Simulation summary

Task: estimate the r2SCAN+rVV10 result for Ni1 Sn2 Te3 in Cm.
Answer: heat of formation -0.24 eV/atom

Q: What does hybrid DFT (HSE06) give for alpha-cristobalite GeO2 in P41212?
A: The theoretical direct gap Eg^dir is 5.45 eV.
As measured, GeO2 (rutile, P42/mnm) has a band gap of 4.68 eV (10 K, optical absorption).

Task: estimate the DFT (r2SCAN) result for Ba1 O3 Tc1 in P63mc.
Answer: mass density 6.80 g/cm^3, energy relative to the most stable decomposition products 16 meV per atom and atomisation energy per atom 5.76 eV/atom

Task: estimate the r2SCAN+rVV10 result for Zn5Te3Se2 in P-4m2.
Answer: theoretical direct gap Eg^dir 1.09 eV

Q: What does DFT (r2SCAN) give for La4CoFeTi2Ge2N6 in P-4m2?
A: The incompressibility is 110 GPa.

Q: What does DFT (r2SCAN) give for Ga1 N5 Si1 Ti2 in P21/c?
A: The mass density is 4.28 g/cm^3, the energy relative to the most stable decomposition products is 70 meV per atom, the atomisation energy per atom is 5.83 eV/atom and the DOS(EF) is 0.19 per eV per atom.

Q: What does DFT (r2SCAN) give for Be1 N1 O1 Sc1 in Pca21?
A: The mass density is 3.70 g/cm^3, the energy relative to the most stable decomposition products is 104 meV per atom and the atomisation energy per atom is 6.34 eV/atom.

Q: What does r2SCAN+rVV10 give for Hf2 N4 Si1 in Pca21?
A: The mass density is 8.71 g/cm^3, the energy relative to the most stable decomposition products is 16 meV per atom and the atomisation energy per atom is 7.07 eV/atom.

Task: estimate the r2SCAN+rVV10 result for C1 N4 Ti2 in P1.
Answer: heat of formation -1.11 eV/atom

Q: What does DFT (r2SCAN) give for Mo3Ge2 in C2/m?
A: The volume is 15.1 Å^3/atom.

Q: What does DFT (r2SCAN) give for Pb1 Sn1 Sr2 in Amm2?
A: The incompressibility is 33 GPa.

Task: estimate the DFT (r2SCAN) result for H6 Na2 Si1 in P-3m1.
Answer: average H2 desorption energy for complete release 0.36 eV per molecule and theoretical gravimetric H2 release capacity 7.55 %

Q: What does hybrid DFT (HSE06) give for K2Ba4Fe4Sn3O17 in R32?
A: The magnetic moment is 0.00 Bohr magnetons per atom.

Q: What does r2SCAN+rVV10 give for Ba3 Bi1 Cs1 Pb1 in Pmc21?
A: The theoretical direct gap Eg^dir is 0.35 eV.

Q: What does r2SCAN+D4 give for hexagonal Bi2Ge2Te5?
A: The theoretical band gap is 0.80 eV.

Q: What does r2SCAN+rVV10 give for O5 Ru1 V1 in P21/c?
A: The site magnetic moment (max.) is 0.96 Bohr magnetons and the ferromagnetic stabilization energy relative to the lowest competing magnetic order is -118 meV per magnetic atom.